Calculated properties

| crystal | symmetry | system | theory | remark | magnetic moment [μB per atom] | expt. |
|---|---|---|---|---|---|---|
| tetragonal Ba$_{3}$Mn$_{2}$O$_{7}$ | #139 | - | PBE+U | - | 0.60 | - |
| orthorhombic Fe$_{2}$NiPt | #65 | -3% uniaxial strain along [001] | PBEsol | - | 1.62 | - |
| orthorhombic Fe$_{2}$Ni$_{9}$Pt | #65 | -1.6% uniaxial strain along [100] | PBEsol | - | 0.93 | - |
| rhombohedral GdO$_{2}$Y | #160 | -1% biaxial strain in the (0001) plane | PBE | - | 2.11 | - |
| hexagonal FeSe$_{4}$Ta | #187 | - | LDA | - | 0.26 | - |
| hexagonal Co$_{3}$GeSi$_{2}$Ti$_{3}$ | #174 | - | BLYP | - | 0.00 | - |
| trigonal H$_{2}$NiO$_{2}$ | #164 | at 2 GPa | rev-vdW-DF2 | - | 0.40 | - |
| monoclinic MnO$_{5}$PZn | #15 | - | r2SCAN | - | 0.50 | - |
| WVS2Se2 | P-3m1 | on the lattice of WMoS2Se2 | LDA | - | 0.10 | - |
| trigonal MnNbP$_{2}$ | #164 | on the lattice of MnVP2 | PBEsol | - | 0.30 | - |
| tetragonal CoCu$_{2}$Ga | #99 | on the lattice of CoCu2Al | PBEsol | - | 0.06 | - |
| hexagonal BiS$_{4}$V | #187 | +0.8% uniaxial strain along [11-20] | LDA | - | 0.10 | - |
| rhombohedral AuMn$_{2}$NiSb$_{2}$ | #160 | at 8 GPa | PBEsol | - | 1.45 | - |
| K2NiF4-type O$_{4}$RuSr$_{2}$ | - | +3% biaxial strain in the (100) plane, other dimensions held | PBE | doubtful | 0.10 | - |
| trigonal MoReS$_{3}$Se | #156 | - | revPBE | - | 0.00 | - |
| orthorhombic Fe$_{2}$MnNi$_{7}$Pt$_{2}$ | #47 | +1% uniaxial strain along [001] | PBE | - | 1.20 | - |
| VPtS2Se2 | C2/m | +3% uniaxial strain along [001] | optB88-vdW | - | 0.21 | - |
| orthorhombic CdMnS$_{3}$Zn | #44 | - | PBEsol | not the ground state | 0.83 | - |
| tetragonal Ba$_{2}$O$_{6}$RuTi | #123 | on the lattice of Sr2TiRuO6 | PBEsol | doubtful | 0.04 | - |
| ilmenite-type MnO$_{3}$Ti | - | - | HSE03 | - | 0.00 | - |
| hexagonal Cr$_{3}$Fe$_{3}$Sn$_{2}$ | #187 | -2% uniaxial strain along [0001] | vdW-DF-cx | - | 0.86 | - |
| tetragonal Cu$_{3}$NbTi | #107 | +1.5% biaxial strain in the (001) plane | PBEsol | - | 0.04 | - |
| Sr3CoRhO6 | C2/c | - | PBE+U | - | 0.18 | - |
| cubic CrH$_{3}$K | #221 | - | PBEsol | - | 0.80 | - |
| hexagonal O$_{6}$TiY$_{3}$ | #189 | +1.5% biaxial strain in the (0001) plane | PBEsol | - | 0.08 | - |
| hexagonal Cu$_{3}$Fe$_{3}$Sn$_{2}$ | #187 | - | PBEsol | - | 0.90 | - |
| CaIrO3 | Cmcm | - | PBE | - | 0.15 | saturation moment per atom = 0.008 μB (polycrystal, 5 K, SQUID magnetometry) |
| orthorhombic FeLu$_{2}$O$_{4}$ | #64 | - | r2SCAN | - | 0.00 | - |
| Br$_{3}$ClFeMg | - | ultrathin sheet, +1% uniaxial strain in its plane, at right angles to a shortest lattice vector | PBEsol | - | 0.67 | - |
| cubic AlFe | #221 | +0.8% biaxial strain in the (001) plane | revPBE | - | 0.37 | - |
| rhombohedral BiFe$_{2}$O$_{6}$Ti | #146 | at 6 GPa | HSE06 | not the ground state | 0.90 | - |
| rhombohedral Li$_{8}$O$_{6}$V | #148 | - | WC | - | 0.07 | - |